At the DFT-r2SCAN level, tetragonal LaTiPt2Zn (I-4m2) shows a theoretical bandgap energy of 0.00 eV.
At the DFT-HSE06 level, Pr2RuOsP2O2 (P-4m2) (remark: 4f levels left out) shows a theoretical bandgap energy of 0.00 eV.
According to DFT-HSE06, tetragonal Ir2MoSi (P4/mmm) has a theoretical bandgap energy of 0.00 eV.
At the DFT-r2SCAN level, Sr2Rh4AgSb3 (P-4m2) shows a theoretical bandgap energy of 0.00 eV.
At the DFT-HSE06 level, rhombohedral RaFeO3 (R3m) shows a theoretical bandgap energy of 2.00 eV.
At the DFT-HSE06 level, monoclinic Na3PaHf2S6 (C2/m) shows a theoretical bandgap energy of 0.00 eV.
According to DFT-HSE06, Ba2(BO3)Cl (P-3m1) has a theoretical bandgap energy of 4.83 eV.
At the DFT-HSE06 level, monoclinic BiTaO4 (C2/c) shows a theoretical bandgap energy of 3.60 eV. As measured, BiTaO4 (P-1) has a band gap of 3.06 eV (powder, UV-vis diffuse reflectance).
At the GW (G₀W₀@r²SCAN) level, tetragonal CaSnTe2 (P4/mmm) shows a theoretical bandgap energy of 0.62 eV.
According to DFT-HSE06, monoclinic BaGa2ZrCl8 (P2/m) has a theoretical bandgap energy of 2.90 eV.
At the r²SCAN+rVV10 level, monoclinic C6H10Cl6N4Sn (P2_1/c) shows a theoretical bandgap energy of 3.13 eV.
According to DFT-HSE06, CsTlBe2F8 (C2/m) has a theoretical bandgap energy of 5.36 eV.
According to DFT-HSE06, monoclinic CsFeAsF6 (C2) has a theoretical bandgap energy of 4.07 eV.
At the DFT-HSE06 level, triclinic ZnGeF4 (P-1) shows a theoretical bandgap energy of 5.28 eV.
According to DFT-r2SCAN, monoclinic Nb2Fe2BiSb (Pm) has a theoretical bandgap energy of 0.77 eV.
According to DFT-HSE06, C8H14N2O5 (Cc) has a theoretical bandgap energy of 5.80 eV.